Computed values

Co4Pt4Ge (space group I4/mmm, #139) was studied in DFT (r2SCAN), where its near-Fermi-level density of states (DOS, window half-width ≈ 0.2 eV) equals 0.764 states/eV per atom, its spin polarisation of the electronic states near the Fermi level equals -58.55 %, its VRH shear modulus G equals 79.44 GPa, its isotropic Young's modulus in the Voigt–Reuss–Hill (VRH) scheme equals 211.0 GPa, its elastic tensor component C11 equals 276.2 GPa and its elastic tensor component C12 equals 135.3 GPa. Within PBEsol+DMFT, Au5TiAs (space group P4/mmm, #123) is found to have a long-time d-shell moment in the paramagnet (maximum over sites) of 0.620 μB, an instantaneous d-shell moment (maximum over sites) of 1.748 μB and a QP mass enhancement of 1.396. Sc2GaN3 (space group Cmcm, #63) ((100) biaxial strain, ε = +3%) was studied in DFT (r2SCAN), where its calculated energy gap equals 1.50 eV. Y3Ni2Hg3 (space group P-62m) was studied in OFR2, where its calculated energy gap equals 0.00 eV. Mg2Si3 (space group Pnnm, #58) was studied in PET-OMAD-S (machine-learned potential), where its lowest optical-branch frequency at the BZ center (negative for an imaginary mode) equals -140.0 cm-1. Within OFR2, carbon disulphide (space group Pbcn, #60) (at p = 2 GPa) is found to have a calculated direct band gap of 2.753 eV. In2Ni2Co2CdMg (space group P-4m2, #115) (at p = 4 GPa) was studied in DFT (r2SCAN) (remark: doubtful), where its average volume per atom equals 14.4 Å^3/atom. Ru2ScSb2 (space group I4/mmm, #139) was studied in DFT (LDA), where its near-Fermi-level density of states (DOS, window half-width ≈ 0.2 eV) equals 0.576 states/eV per atom. Within r2SCANh, GaZnAgS3 (space group Cm, #8) ((001) biaxial strain, ε = +1%) is found to have a calculated energy gap of 1.82 eV. Measurements on unstrained AgAlS2 (P3m1) find a volume of 18.14 Å³/atom (diffraction). silver aluminum disulfide (space group Pna2_1, #33) (under uniaxial strain of +1.5% in the [001] direction) was studied in hybrid DFT (HSE06), where its average volume per atom equals 21.6 Å^3/atom. SnAu2Lu (space group Fm-3m, #225) was studied in LDA (VWN), where its calculated energy gap equals 0.00 eV. SnZnSeTe (space group R3m) was studied in HISS, where its calculated energy gap equals 0.73 eV. Within EAM (force field), Cu5Mo (space group Cmmm, #65) (remark: doubtful: it relaxed to a cell whose proportions differ from the given one's by over 8%) is found to have a K0 of 133 GPa. C9H5N (space group P-1, #2) ((001) biaxial strain, ε = -0.75%) was studied in HSE06+D3(BJ), where its calculated energy gap equals 3.86 eV. ZnInAsSe (space group R3m) was studied in AK13 (remark: doubtful), where its orientationally averaged electronic relative permittivity εr,∞ equals 7.706 and its static refractive index n(0) averaged over directions equals 2.776. C4H7N3Se2 (space group P21/c) was studied in HSE06+D3, where its density equals 2.233 g/cc, its average nearest-neighbor distance equals 1.243 Å, its a equals 6.058 Å, its b lattice parameter equals 8.801 Å, its c-axis lattice parameter equals 14.23 Å and its β (conventional cell) equals 90.20 °. Within MACE-MPA-0 (machine-learned potential), NbNi4Pd2Zn (space group P-4m2) is found to have an average volume per atom of 13.1 Å^3/atom. Within DFT-PBEsol, GaPdPtPr (space group P6_3mc, #186) is found to have a magnetic moment per atom of 0.55 μ_B/atom. When LaGaO3 (Pnma) is measured, the volume is 11.74 Å³/atom (diffraction). Within PET-OMat-S (machine-learned potential), LaGaO3 (space group Pm-3m) is found to have an average volume per atom of 12.0 Å^3/atom. Within PET-MAD-S 1.6 (machine-learned potential), AgScGe2 (space group P4/nmm, #129) is found to have a K0 of 89 GPa. Within r2SCAN+rVV10, GaCo4Y4 (space group C2/m, #12) is found to have a formation energy of -0.18 eV per atom. Within DFT-PBEsol, Pb5Ge3O8 (space group Cm) is found to have a hole eff. mass (directional harmonic avg.) of 1.367 m_e. Within hybrid DFT (HSE06), Au2Mo3 (space group I4/mmm, #139) is found to have an elastic tensor component C33 of 285.4 GPa, an elastic tensor component C44 of 100.2 GPa and a polycrystalline Poisson's ratio ν (Hill average) of 0.323. MoNb6Au (space group Amm2) was studied in DFT (r2SCAN), where its density equals 10.05 g/cc, its average nearest-neighbor distance equals 2.797 Å, its a equals 3.359 Å, its b lattice parameter equals 9.200 Å, its c-axis lattice parameter equals 9.091 Å and its average of the 14 shortest interatomic distances from the Mo site equals 3.010 Å.